DFT results

Within HSE06 at r²SCAN's lattice, a defect pair of a substitutional Sn impurity at the Hf site and a substitutional Si impurity at the Hf site in monoclinic HfO$_2$ in #14 (charge 0, C1 symmetry, local vibrational mode: the 2nd highest of 3) (remark: its lab check passed, but had no case like this; may lie within the host's longitudinal optical band) is found to have a vibrational frequency in the harmonic approximation of 874 cm^-1.
Within DFT-r2SCAN, the interface between NaCl-type ZrN(001) and fcc Cu(111) (bottom → top, 8:15 surface cells, ε$_{max}$ = 1.3%, close-packed rows ∥) (remark: this method missed its lab check; an idealized interface) is found to have an adhesion energy of copper on ZrN of 1.60 J/m².
Within DFT-r2SCAN, C36 NbZn2 in P63/mmc (r2SCAN structure) is found to have a ρ₀λ product along a (constant mean free path approximation) of 31.8 ×10⁻¹⁶ Ω m², a ρ₀λ product along c (constant mean free path approximation) of 30.0 ×10⁻¹⁶ Ω m² and a ρ×λ figure of merit (constant mean free path, from the isotropic average of the conductivity tensor) of 31.2 ×10⁻¹⁶ Ω m².
layered hexagonal Al$_{0.67}$Sc$_{0.33}$N alloyed with Y (8.33% of the cation sublattice), flat layers imposed (+1% biaxial strain relative to the wurtzite phase's (0001) plane, one Al$_{28}$Sc$_{16}$Y$_4$N$_{48}$ SQS cell) was studied in r²SCAN+rVV10 (remark: not checked against measurements), where its energy relative to the wurtzite film equals 166.4 meV per formula unit.
Hf on In's site next to Li on Zn's site in InGaZnO4 in P2/m (with its cations ordered, in its lowest form at each charge) was studied in DFT-HSE06 (remark: the pair may not be bound; the supercell may bias an open shell's anisotropy; not checked against measurements), where its strain derivative of the defect formation energy, dE_f/dε, for biaxial tension in the (001) plane, q = +2, E$_F$ at the VBM equals 107 meV/% and its dE_f/dε (uniaxial stress ∥ [100], tensile ε > 0, q = +2, E$_F$ = E$_{VBM}$) equals 0 meV/%.
Within scalar-relativistic CCSD(T), an isolated neutral Al–Ba atom pair (lowest-energy electronic solution found, head-on encounter, energy as E$_{CM}$) (remark: not checked against measurements; a point of its curve is missing) is found to have a distance of closest approach r$_0$ at E = 3000 eV of 0.3712 angstrom.
Within HSE06 + Boltzmann transport with a constant mean free path, YPdSi in #59 (structure optimized with r2SCAN, axes chosen so that b > c > a) (remark: the same calculation in r2SCAN missed its lab check; a component's sign depends on the scattering that is assumed; so anisotropic that a polycrystal's value can lie far from the mean) is found to have a low-field Hall coefficient R$_0$ for H ∥ a at T = 295 K of -0.135 ×10⁻¹⁰ m³/C, a low-field Hall coefficient R$_0$ for H ∥ b at T = 295 K of 8.83 ×10⁻¹⁰ m³/C, a low-field ordinary Hall coefficient R$_H$ at 295 K for B ∥ c of 4.00 ×10⁻¹⁰ m³/C and a direction-averaged ordinary low-field Hall coefficient R$_H$ at 295 K (negative for electrons) of 4.23 ×10⁻¹⁰ m³/C.
Migration of the Zr interstitial in GaN (path: the lowest for long-range travel within one plane, charge +2) was studied in DFT-r2SCAN (remark: a rival form or path lies close; a doubtful electronic state; it may have changed its form; not checked against measurements), where its migration energy at +2% biaxial strain in the (001) plane equals 1.619 eV.
Within r²SCAN+rVV10, zinc blende Al0.75Sc0.25N with La on 2.08% of the cation sites (stress-free, one quasi-random Al35Sc12LaN48 cell) is found to have a Bader charge of Al (average) of 2.48 e, a Bader charge of Sc (average) of 1.86 e, a Bader charge of La (average) of 1.75 e and a Bader charge of N (average) of -2.31 e.
Interstitial P in Dy2O3 in Ia-3 was studied in DFT-r2SCAN, where its Q$_{Bader}$(P), q = +5 equals 3.87 e, its Q$_{Bader}$(P), q = +3 equals 2.30 e, its Q$_{Bader}$(P), q = +1 equals 0.82 e, its Q$_{Bader}$(P), q = -1 equals -0.43 e and its Q$_{Bader}$(P), q = -3 equals -1.65 e.
W at the coincidence interface of Ru(0001) with N-terminated TiN(111) (substituting for Ru 0.8 Å from the interface plane, one solute atom per 1.01 nm², matched at 16:13 surface cells, rotated by 13.9°, TiN strained by 0.3% and 0.3%) was studied in DFT-r2SCAN (remark: not checked against measurements; an idealized interface, with no sites tried inside the TiN), where its E$_{seg}$ vs. substitutional solute in bulk Ru (E$_{seg}$ < 0: segregation favored) equals -0.85 eV.
Mo thermal ALD process MoBr$_4$/HI/H$_2$ on Mo(110) (doses: 10 Pa for 2 s then 100 Pa for 10 s then 100 Pa for 10 s, with 5 s purges) was studied in a mean-field microkinetic model on optB88-vdW//rev-vdW-DF2 (worse than guessing on published processes) (remark: this model missed its lab check), where its ALD window lower temperature limit, 50–400 °C scan equals 400 °C and its maximum ALD window temperature in a 50–400 °C scan equals 400 °C.
Within r²SCAN+rVV10 with PBEsol's Born charges and ε∞, rutile-structured TiO$_2$ with 2 strontium substituted for titanium and 2 missing oxygen atoms per 8 formula units (most stable configuration found, fully relaxed cell, P1 symmetry, parent rutile axes a ≤ b, monodomain response at 0 K and fixed strain) (remark: this method missed its lab check; the rutile cell is probably only metastable; the rutile cell is partly reconstructed; functionals give different forms of the rutile cell; undoped rutile TiO2 comes out much too soft) is found to have a mean static relative permittivity of 22.5, a static relative permittivity along the a axis of 21.6, a static dielectric constant along b of 21.4 and a static dielectric tensor component ε$_{cc}$ of 24.6.
acetic acid adsorbed on bare Ge(100), with buckled dimers (p(2×2)) (intact molecule, surface coverage 0.78 nm^-2) was studied in RPA+rSE@PBEsol//r²SCAN+rVV10 (remark: this method missed its lab check), where its E$_{ad}$ (negative values indicate attraction to the surface) equals -0.90 eV.
Within RPBE, Ni2NbAl in Fm-3m (remark: the lattice has imaginary phonons at 295 K in one or more functionals) is found to have a lattice constant a of 6.0362 angstrom. Measurements on it find a = 5.969 Å (experimental value quoted from Waki et al.).
The nearest metal to an H on metal at interstitial H (charge -1) in a-In–Ga–Zn–O with cation ratio In:Ga:Zn = 3:1:2 was studied in HSE06 ΔSCF on r²SCAN geometries (remark: not checked against measurements; a learned potential made the glass; without the cell's charged background, about 0.2 eV higher per unit of positive charge; some sites aren't minima in HSE06; some sites include a lasting rearrangement of the glass; most sites probably have a lower form), where its Zn 2p XPS binding energy shift from the zinc average of the defect-free film, mean of the 4 sites coordinated to 3 O and 1 H equals -0.09 eV and its Zn 2p XPS binding energy shift from the zinc average of the defect-free film, mean of the 6 sites coordinated to 4 O and 1 H equals 0.07 eV.